Calculated properties

Compound; Space group; System; Theory; Remark; Result; experiment
Ni2CuGa; P4/mmm; lattice parameters set to Ni2CuSn values; TPSS; -; net moment 0.00 μB per atom; -
MgBe3Se4; P-43m; -3% biaxial strain in the (001) plane; r²SCAN; -; theoretical band gap 2.99 eV; -
PbSn2ZnTe4; Pmm2; -; LDA; -; volume 29.0 Å³ per atom; -
Pd3Tl2SeS; R3m; -; HSE06; -; energy of formation -0.47 eV per atom; -
TaCoNi2; P4/mmm; -; HSE06; without LO-TO splitting; top optical phonon 267 cm⁻¹; -
FeNi7B4; Cmm2; -; optB86b-vdW; -; "density of states within about 0.4 eV of the Fermi level 0.709 states/eV per atom; spin polarisation near the Fermi level -12.23 %; largest spin moment on one atom 1.734 μB"; -
InB3N4; Cm; -; GFN1-xTB (tight binding); doubtful: it relaxed to a cell whose proportions differ from the given one's by over 8%; volume 12.0 Å³ per atom; -
VWNbS6; Cm; -; r²SCAN+D3(BJ); -; density of states within about 0.2 eV of the Fermi level 0.394 states/eV per atom; -
SrIr2B2; Fddd; -; PET-OMat-S (machine-learned potential); -; volume 15.6 Å³ per atom; volume 15.19 Å³/atom (diffraction)
RbLuTe2; P63/mmc; -; HSE06; -; bulk modulus 30 GPa; -
Pt2Ta2SSe7; P3m1; -; rev-vdW-DF2; -; energy of formation -0.59 eV per atom; -
face-centered cubic Ni; -; uniaxial strain ∥ [111]: -0.75%; r²SCAN; -; "lattice constant a 3.473 Å; density 9.305 g/cm³; mean distance to the nearest neighbour 2.448 Å; shortest distance from Ni to its first shell of neighbours 2.448 Å; longest distance from Ni to its first shell of neighbours 2.464 Å; mean transverse strain 0.177 %"; "unstrained Ni (Fm-3m): a = 3.52 Å; unstrained Ni (fcc, Fm-3m): density 8.9 g/cm³ (298 K)"
TiHfCr; Imma; -; PBEsol; -; elastic Debye temperature 204.3 K; -
La2Rh4CuBi3; P-4m2; -; HSE06; -; volume 21.7 Å³ per atom; -
TaPt3; Pm-3m; +2% biaxial strain in the (110) plane; SevenNet-0 (machine-learned potential); -; "energy relative to the unstrained cell 12.28 meV/atom; mean in-plane stress, positive in tension 6.355 GPa"; -
Sr4BaO5; I4/m; -; B1WC; -; theoretical smallest direct gap 3.844 eV; -